At the DFT (LDA) level, Ir3 Pd3 Sc1 Y5 (Imm2, no. 44) shows a density of states within about 0.4 eV of the Fermi energy of 0.515 states/eV per atom.
According to DFT-r2SCAN, Mo5 Ta1 W2 (P4$_{2}$/mmc, no. 131) has a density of states within about 0.4 eV of the Fermi energy of 0.455 states/eV per atom and a relative energy vs. I4/mmm ordering of 0.262 meV atom⁻¹.
At the MGGAC level, TaNb5W4Co2 (I4mm) shows a density of states within about 0.4 eV of the Fermi energy of 0.837 states/eV per atom.
At the HSE12s+SOC level, Ag5PdAl9 (R3) shows a density of states within about 0.4 eV of the Fermi energy of 0.237 states/eV per atom.
At the DFT (LDA) level, Cu4 Ge2 S3 Se3 (Pm, no. 6) shows a density of states within about 0.4 eV of the Fermi energy of 0.614 states/eV per atom.
According to DFT-HSE06, Al2 B2 Mn3 (Cmmm, no. 65) (alternating spin-up and spin-down (100) planes) has a density of states within about 0.4 eV of the Fermi energy of 0.191 states/eV per atom and a highest spin magnetic moment among all atomic sites of 3.132 μ_B.
At the DFT-r2SCAN level, D88 Mn$_{5}$Ge$_{3}$ (biaxial ε$_{∥}$ = -2.4%, (0001) plane) shows a density of states within about 0.4 eV of the Fermi energy of 0.423 states/eV per atom, a DOS spin polarization near E$_{F}$ of -26.89 % and a highest spin magnetic moment among all atomic sites of 3.338 μ_B. Experimentally, unstrained Mn5Ge3 (hexagonal Mn5Si3-type (D8_8), P63/mcm) has an ordered moment of 2.35 μB (powder, for Mn, 50 K, vibrating sample magnetometry).
According to DFT-HSE06, O6 V1 W2 (P4$_{2}$/mnm, no. 136) has a density of states within about 0.4 eV of the Fermi energy of 0.084 states/eV per atom, a DOS spin polarization near E$_{F}$ of 9.08 %, a Voigt–Reuss–Hill shear modulus of 135.4 GPa, a Young's modulus (Voigt–Reuss–Hill average) of 350.2 GPa, an elastic modulus C$_{11}$ of 406.7 GPa and an elastic modulus C$_{12}$ of 280.6 GPa.
According to PBEsol+SOC, B4 Fe1 Ni7 (Cmm2, no. 35) has a density of states within about 0.4 eV of the Fermi energy of 0.707 states/eV per atom, a highest spin magnetic moment among all atomic sites of 1.646 μ_B and a largest orbital moment magnitude on any atom of 0.023 μ_B.
According to DFT-r2SCAN, As1 Au1 Sb1 (P2$_{1}$3, no. 198) (fixed AuBiAs cell) has a density of states within about 0.4 eV of the Fermi energy of 0.409 states/eV per atom, a Voigt–Reuss–Hill shear modulus of 26.44 GPa, a Young's modulus (Voigt–Reuss–Hill average) of 70.17 GPa, an elastic modulus C$_{11}$ of 110.3 GPa, an elastic modulus C$_{12}$ of 46.16 GPa and an elastic modulus C$_{44}$ of 23.24 GPa.
At the DFT-r2SCAN level, Co4 Hf3 Ir4 Rh1 (P2/m, no. 10) shows a density of states within about 0.4 eV of the Fermi energy of 0.614 states/eV per atom, a DOS spin polarization near E$_{F}$ of -37.95 % and a highest spin magnetic moment among all atomic sites of 1.887 μ_B.
At the TM level, Mo1 Nb1 Ta1 W1 (Imm2, no. 44) shows a density of states within about 0.4 eV of the Fermi energy of 0.764 states/eV per atom.